DFT results

- Sr2Cu4AgAs3 in P-4m2: r²SCAN volume 18.7 Å³ per atom
- FeSiO3 orthopyroxene: r²SCAN+U volume 11.0 Å³ per atom; vs observed: volume = 10.94 Å³/atom (diffraction)
- PdPt2AuO6 in Cmmm: r²SCAN volume 11.8 Å³ per atom
- Fe9Ti3O16 in P-1: r²SCAN+U volume 11.1 Å³ per atom
- Sc3Zr2TaN6 in C2/m: r²SCAN volume 11.4 Å³ per atom
- Rh2Ga3 in P-3m1: r²SCAN volume 15.4 Å³ per atom
- Rb2Ac2NpS6 in C2/m: r²SCAN+rVV10 volume 33.5 Å³ per atom
- NaRh2(P2O7)2 in P-1: r²SCAN volume 11.8 Å³ per atom